Zr$_2$SiAs$_3$ (space group P$\bar{4}$m2); DFT (r2SCAN); density 6.49 g/cm³; energy above competing phases 33 meV/atom; cohesive energy 5.01 eV/atom; states at Fermi level 0.26 per eV per atom
ScBe$_3$As$_3$ (space group R$\bar{3}$); r2SCAN+rVV10; volume 16 Å³ per atom
Zr$_3$Rh$_3$Al (space group Cmcm); DFT (r2SCAN); volume 18 Å³ per atom
Zn$_2$GaO$_2$N (space group Cmc2$_1$); DFT (r2SCAN); formation energy -1.3 eV per atom
SrSi6N8 (space group Imm2), temperature: 300; Boltzmann equation in PET-MAD, on a structure that the potential relaxed and DFT didn't; mean lattice thermal conductivity at 300 K by the Boltzmann equation in a learned potential 10.74 W/(m K); lattice thermal conductivity in its best direction at 300 K by the Boltzmann equation in a learned potential 13.23 W/(m K); lattice thermal conductivity in its worst direction at 300 K by the Boltzmann equation in a learned potential 7.08 W/(m K); ratio of the best direction's lattice thermal conductivity to the worst's at 300 K by the Boltzmann equation in a learned potential 1.87; mean lattice thermal conductivity with one isotope of each element at 300 K by the Boltzmann equation in a learned potential 10.93 W/(m K); mean width of the phonons, as a share of their frequency, at 300 K by the Boltzmann equation in a learned potential 1.32 %
AgMg$_2$InS$_4$ (space group Pmn2$_1$), temperature: 300; hybrid DFT (HSE06); lattice thermal conductivity in its best direction at 300 K by the Boltzmann equation in HSE06 3.44 W/(m K); mean lattice thermal conductivity with one isotope of each element at 300 K by the Boltzmann equation in HSE06 2.91 W/(m K); share of the heat-carrying phonons' scattering that is by four-phonon collisions at 300 K by the Boltzmann equation in HSE06 19.2 %; free path beyond which half of the heat is carried at 300 K by the Boltzmann equation in HSE06 115.6 nm; lattice thermal conductivity along a at 300 K by the Boltzmann equation in HSE06 3.44 W/(m K); lattice thermal conductivity along b at 300 K by the Boltzmann equation in HSE06 2.36 W/(m K)
Hg$_2$CdTe$_3$ (space group Cc); Boltzmann equation in r2SCAN+rVV10 (remark: without scattering by electrons); ratio of the best direction's lattice thermal conductivity to the worst's at 300 K by the Boltzmann equation in r2SCAN 1.20; lattice thermal conductivity in its worst direction at 300 K by the Boltzmann equation in r2SCAN 0.47 W/(m K); mean lattice thermal conductivity at 300 K by the Boltzmann equation in r2SCAN 0.53 W/(m K)
Zn$_2$OSe (space group I$\bar{4}$2d); AMSET without the carriers' screening of phonons (r2SCAN's bands fitted to HSE06's, with spin-orbit coupling); mobility of holes at 900 K by AMSET 1 cm²/(V s); peak power factor with holes at 900 K by AMSET 7.4 μW/(cm K²); Seebeck coefficient with 10¹⁹ holes per cm³ at 900 K by AMSET 608 μV/K; peak figure of merit with holes at 900 K for an assumed lattice 0.55; mobility of holes at 900 K by AMSET along the second-best axis 1 cm²/(V s); rate at which polar phonons scatter holes in the pure crystal at 900 K 504.9 per ps
CdSb-type ZnAs, (111) slab; DFT (r2SCAN); ionization energy 4.6 eV
Mn$_3$Al$_2$B$_2$ (space group Cmmm); DFT (r2SCAN); density 5.22 g/cm³; energy above competing phases 33 meV/atom; cohesive energy 4.53 eV/atom; states at Fermi level 0.38 per eV per atom
AlSiSe (space group R$\bar{3}$m); r2SCAN+D4; lattice thermal conductivity in r2SCAN with dispersion forces at 300 K in the best direction 41.5 W/(m K)
CaFe2O4-type CaGa$_2$O$_4$, (011) slab; r2SCAN+rVV10; surface energy 1.8 J/m²
Bi$_3$InTe$_4$ (space group R$\bar{3}$m); r2SCAN+rVV10; volume 33 Å³ per atom
Gd$_2$NiAs$_2$ (space group P6$_3$/mmc); DFT (PBEsol); bulk modulus 99 GPa
LaGaTe$_2$ (space group P2$_1$/m), (011) slab; r2SCAN+rVV10; ionization energy 4.8 eV
AgTiF$_6$ (space group P$\bar{1}$); hybrid DFT (HSE06); formation energy -2.7 eV per atom
InGeTe3 (space group R-3); DFT (r2SCAN); density 5.66 g/cm³; energy above competing phases -23 meV/atom; cohesive energy 2.90 eV/atom
Ho$_2$ZnSb$_4$ (space group P$\bar{4}$m2); r2SCAN+rVV10; shear modulus 34 GPa; Young's modulus 88 GPa
TlIBr (space group I4/mmm); r2SCAN+rVV10; shear modulus 5 GPa; Young's modulus 14 GPa
Fe$_2$AlB$_2$ MAB phase; DFT (r2SCAN); density 5.89 g/cm³; energy above competing phases 7 meV/atom; cohesive energy 5.37 eV/atom; states at Fermi level 0.13 per eV per atom
Pb$_3$TiO$_5$ (space group Pmm2); r2SCAN+rVV10; density 8.68 g/cm³; energy above competing phases 14 meV/atom; cohesive energy 5.16 eV/atom
RbNa$_7$Co$_2$O$_6$ (space group C2/m); r2SCAN+U; volume 16 Å³ per atom; vs measured: volume 15.90 Å³/atom (diffraction)
ZrCoH$_3$ (space group Cmcm); DFT (r2SCAN); density 6.37 g/cm³; energy above competing phases -62 meV/atom; cohesive energy 3.93 eV/atom; states at Fermi level 0.20 per eV per atom; vs measured: density 6.5 g/cm³
CuCd$_2$GaTe$_4$ (space group I$\bar{4}$); hybrid DFT (HSE06); calculated least direct gap 1.31 eV
Nb$_2$CuAl$_3$ (space group R$\bar{3}$m); r2SCAN+rVV10; magnetic moment 0.0 μB per atom
CuIn$_3$P$_2$S$_2$ (space group P$\bar{4}$m2); DD-r2SCANH with spin-orbit coupling; calculated band gap 0.9 eV
KCrV$_2$O$_7$ (space group P2/c), transition: either; HSE06 fit to orders; mean-field ordering temperature by the fit to orders in HSE06 15 K; Curie-Weiss temperature by the fit to orders in HSE06 15 K; magnon bandwidth by the fit to orders in HSE06 5 meV
Cd$_3$MnTe$_4$ (space group Pmm2); DFT (r2SCAN) (remark: without scattering by spins); lattice thermal conductivity along a at 300 K by the Boltzmann equation in r2SCAN 5.02 W/(m K); lattice thermal conductivity along b at 300 K by the Boltzmann equation in r2SCAN 4.54 W/(m K); lattice thermal conductivity along c at 300 K by the Boltzmann equation in r2SCAN 4.63 W/(m K); mean lattice thermal conductivity with one isotope of each element at 300 K by the Boltzmann equation in r2SCAN 4.78 W/(m K); lattice thermal conductivity in its best direction at 300 K by the Boltzmann equation in r2SCAN 5.02 W/(m K)
Sr$_3$SbBO$_3$ (space group P6$_3$/mmc); Boltzmann equation in r2SCAN+rVV10; share of the lattice thermal conductivity that is tunnelling between modes at 300 K by the Boltzmann equation in r2SCAN 4.13 %; ratio of the best direction's lattice thermal conductivity to the worst's at 300 K by the Boltzmann equation in r2SCAN 1.05; lattice thermal conductivity in its worst direction at 300 K by the Boltzmann equation in r2SCAN 3.18 W/(m K); mean width of the phonons, as a share of their frequency, at 300 K by the Boltzmann equation in r2SCAN 1.87 %; mean lattice thermal conductivity in r2SCAN with dispersion forces at 300 K 3.28 W/(m K)
CaPb2RuO6 (space group R-3), (11-20) surface; DFT (r2SCAN) (remark: perhaps lowered by a distortion); surface energy 0.7 J/m²
fayalite (Fe$_2$SiO$_4$); hybrid DFT (HSE06) (remark: without scattering by spins, k-mesh untested); lattice thermal conductivity along a at 300 K by the Boltzmann equation in HSE06 2.01 W/(m K); lattice thermal conductivity along b at 300 K by the Boltzmann equation in HSE06 4.97 W/(m K); lattice thermal conductivity along c at 300 K by the Boltzmann equation in HSE06 4.43 W/(m K); mean lattice thermal conductivity with one isotope of each element at 300 K by the Boltzmann equation in HSE06 3.83 W/(m K); lattice thermal conductivity in its best direction at 300 K by the Boltzmann equation in HSE06 4.97 W/(m K); vs measured: thermal conductivity 3.16 W/(m K) (fayalite), thermal conductivity 3.5 W/(m K) (296 K)
SrCu$_2$As$_2$ (space group I4/mmm); DFT (PBEsol); formation energy -0.5 eV per atom